First-principles data

[HSE06 hybrid DFT] Mo₆Ge₂P (space group No. 189): calculated energy gap = 0.0 eV
[PBEsol+DMFT] Ni₄SnSiO₈ (space group No. 216): highest long-lived on-site d-electron moment in the paramagnetic (PM) phase = 1.877 μB, max. d-shell μ_inst = 1.910 μB
[GGA-PBEsol] PdRh₂Pt (space group No. 119): E_f = 0.0 eV atom⁻¹
[GGA-PBEsol] La₃RuBi (space group No. 160): electronic DOS in a window of about ±0.4 eV centered on the Fermi energy = 0.858 states/eV per atom, highest Γ-point phonon frequency of the simulation cell = 211.2 1/cm
[PBEsol+DMFT] Lu₃RhNi₂ (space group No. 123): calculated energy gap = 0.0 eV
[HSE06 hybrid DFT] BaZnOS (space group No. 156): atomic volume = 22 Å³ per atom [measured: BaZnOS (Cmcm): volume 19.47 Å³/atom (240 K, diffraction)]
[HSE06 hybrid DFT] GaAl₃N₂As₂ (space group No. 156) (remark: doubtful: it includes the strain energy of another functional's geometry): E_f = -0.4 eV atom⁻¹
[HSEsol] W₂MoCr (space group No. 225): electronic DOS in a window of about ±0.2 eV centered on the Fermi energy = 0.243 states/eV per atom, mean Fermi velocity ⟨vF⟩ = 4.278 10⁵ m/s
[r2SCAN meta-GGA] Y₂InN (space group No. 194): E_f = -1.2 eV atom⁻¹
[PET-OMat-S (machine-learned potential)] Zr₂NbNi₂ (space group No. 71): E_f = -0.2 eV atom⁻¹
[r2SCAN meta-GGA] Cu₂TiAs₂ (space group No. 164), cell parameters taken from Cu₂HfAs₂: lowest Γ-point phonon frequency excluding acoustic modes (imaginary reported as negative) = 82.63 1/cm
[DFT-LDA] NaYOsH₆ (space group No. 216), under an applied pressure of 4 GPa: average ε∞ = 5.521, mean long-wavelength refractive index = 2.350, signed birefringence (nε − nω) = 0.000